fluorite cadmium fluoride(111) surface, t_film = 12.7 Å | DFT (PBE) | theoretical band gap 3.0 eV; vs experiment: bulk CdF2 (Fm-3m): band gap 8.0 eV (approximate value)
orthorhombic strontium hafnate(100) surface (Pnma, orthorhombic), t_film = 11.5 Å | DFT-LDA | ionization energy 6.0 eV
Al4PAs2Sb(010) surface (Cm, monoclinic), t_film = 6.1 Å | optB88-vdW | surface energy 0.9 J/m2
Ta2ZnS4 (P-3m1, trigonal), Ni-for-Zn substitution, 1/4 substitution | MS2 | net spin moment of the cell 1.364 μB | largest spin moment on one atom 0.933 μB
Ge2SSe (Pmc21, orthorhombic), 2D sheet, 3-layer slab | rev-vdW-DF2 | mean distance to the nearest neighbour 2.485 Å | height between the outermost atoms 13.40 Å | mean spacing of the layers 5.387 Å
Cd4SeS2Te (Pmm2, orthorhombic) | Stillinger-Weber (force field) | shear modulus (Hill average) 31.19 GPa | Young's modulus (Hill average) 78.37 GPa | highest zone-centre vibration of the computed cell 364.8 cm⁻¹ | energy of mixing from Cd4Se3Te and Cd4S3Te in the Pmm2 structure 3.247 meV/atom | Poisson's ratio (Hill average) 0.257 | longitudinal speed of sound in a polycrystal 4.196 km/s
In2GaAlO6 (R3, rhombohedral), neutral In-site vacancy (site 2 of 2), 40-atom supercell | DFT (PBEsol) | net spin moment of the cell 3 μB | largest spin moment on one atom 0.265 μB
silicon phosphide (C2/m, monoclinic) | rev-vdW-DF2 | theoretical smallest direct gap 1.181 eV; vs experiment: SiP (Cmc21): band gap 1.71 eV
ZrTi3O8 (C222) | rigid-ion Morse (force field) | elastic Debye temperature 548.0 K
In2TeSe (Pmn21, orthorhombic) | TPSS (remark: doubtful: it includes the strain energy of another functional's geometry) | energy of mixing from InSe and InTe in the Pnnm structure 13.43 meV/atom
InGaZnO4 (R3m), neutral F interstitial, 28-atom cell, from the pure elements | r2SCAN meta-GGA | formation energy 0.3 eV
PbZrS2F2 (P4mm), sheet, 1 layer | HSE06@PBE | theoretical smallest direct gap 2.888 eV
InGaN2 (P3m1), neutral N vacancy (site 4 of 8), 48-atom cell | PBE+D3(BJ) | theoretical widest gap near the Fermi level 0.517 eV | theoretical gap between filled and empty levels 0.000 eV; vs experiment: In0.5Ga0.5N (alloy, wurtzite, P63mc): band gap 1.75 eV (film, 295 K, optical absorption)
tin diselenide, Br-for-Se substitution in a sheet, 7.14% Br doping | HSEsol (remark: doubtful) | net spin moment of the cell 1 μB
Rb4HCl3 (P4/mmm, tetragonal), Se-for-Cl substitution (site 1 of 2), 1/12 substitution | SevenNet-l3i5 (machine-learned potential) | substitution energy 2.4 eV
TaMo2(100) surface (Fmmm, orthorhombic), t_film = 6.3 Å | r2SCAN meta-GGA | mean distance to the nearest neighbour 2.589 Å | distance between the film's outermost nuclei 4.766 Å | shortest distance between two atoms 2.550 Å